First-principles data

Calculations on Cd₄STeSe₂ [Pm, #6] with Stillinger-Weber (force field) yield a compression modulus of 52 GPa.
With PBE+D3, we obtain for Cl substituting for O in cubic BaSnO3 [Pm-3m] (1 in 24) (remark: doubtful: it includes the strain energy of another functional's geometry) a ΔE_sub of 2.98 eV.
Calculations on SrHfRu4Si4 [C2/m] with PET-MAD-S 1.6 (machine-learned potential) yield a wavenumber of the lowest-lying optical phonon at the Brillouin zone centre (negative if imaginary) of 35.78 1/cm.
Calculations on L12 Cu₃Pd with PET-OMat-S (machine-learned potential) yield a formation energy from the elements of -0.11 eV atom⁻¹.
With vdW-DF-cx, we obtain for a CsCl-type BeNi(110) slab (11.0 Å film) (remark: doubtful: it includes the strain energy of another functional's geometry) a surface energy of 2.98 J/m^2.
With GGA-PBEsol, we obtain for an In₅Sb₄Bi(11-20) slab [R3m, #160] (7.0 Å film) an IP of 4.51 eV.
With r²SCAN, we obtain for TiPtCuAl₃ [Amm2, #38] a N(E) within ~0.2 eV of E_F of 0.429 states/eV per atom.
Calculations on a (001)-oriented surface of zabuyelite (Li₂CO₃) [C2/c, #15] (11.5 Å film) with GGA-PBE yield a surface energy of 0.17 J/m^2.
With GGA-PBE, we obtain for a two-dimensional crystal of ZrTaSnSe₅S a workfunction of 5.34 eV.
With WC, we obtain for the Mg_Si defect (next to 4 Si) in Ge₂Si₅C [I-4, #82] (1 in 20) (remark: doubtful: the moment doesn't fit the electron count, so bands are partly filled on this k-mesh) a total spin moment per cell of 0.666 Bohr magnetons and a largest atomic spin magnetic moment of 0.032 Bohr magnetons.
With GGA-PBEsol, we obtain for BaSrZrTiO₆ [Pmm2, #25] a Debye characteristic temperature from elastic data of 540.5 K.
With r2SCAN+D4, we obtain for Al2TeSe [R3m] a calculated width of the largest electronic gap close to E_F of 1.298 eV and a calculated energy gap between occupied and unoccupied states of 1.298 eV.
With GGA-PBE, we obtain for Ta₃Nb₅N₈ [Pm, #6] a N(E) within ~0.4 eV of E_F of 0.186 states/eV per atom.
With LDA, we obtain for a sheet of α-GeSe [Pnma] (1 layer) an electron affinity χ of 3.56 eV. Experimentally, GeSe (Pnma) has an electron affinity of 4.27 eV (ionisation energy less the band gap).
Calculations on Hf₃ZrO₈ [I-42m, #121] with GGA-PBEsol yield a lattice constant a of 5.048 angstrom and a length of lattice vector c of 10.30 angstrom.
With r²SCAN, we obtain for the I_Te defect (next to 2 Cd and 4 Pb) in Pb₄CdTe₅ [I4/m, #87] (1 in 20) a lattice constant a of 10.17 angstrom, a length of lattice vector c of 6.526 angstrom, a ⟨d⟩ from the doped site to its 6 NNs of 3.397 angstrom and a volume change per atom of 0.630 %.
With r²SCAN, we obtain for a Ge₃SSeTe(010) slab [Cm, #8] (6.0 Å film) an IP of 5.17 eV.
With LDA, we obtain for a Ga₃PAs₂(11-20) slab [P3m1, #156] (5.9 Å film) a calculated VBM–CBM gap of 0.20 eV.
Calculations on a MgZrN₂(11-20) slab [R-3m, #166] (6.4 Å film) with GGA-PBE yield a calculated minimum direct band gap of 1.744 eV.
Calculations on NiCoPd [P3m1, #156] with GGA-PBE yield a cell volume per atom of 12.6 Å^3/atom.
Calculations on a L12 HfRh₃(111) slab (11.2 Å film) with GGA-PBEsol yield a surface energy of 2.45 J/m^2.
Calculations on a bcc In(111) slab (6.6 Å film) with GGA-PBE (remark: doubtful) yield a N(E) within ~0.2 eV of E_F of 0.560 states/eV per atom.
With GGA-PBEsol, we obtain for an orthorhombic ZnSiN₂(010) slab (6.2 Å film) an average distance from each atom to its closest neighbor of 1.755 angstrom, a vertical distance between the film's topmost and bottommost nuclei of 5.139 angstrom and a minimum interatomic distance of 1.654 angstrom.
Calculations on LaFe4Sb12 [Im-3] with r²SCAN (remark: doubtful) yield a N(E) within ~0.4 eV of E_F of 0.268 states/eV per atom and a spin polarization near E_F of -77.81 %.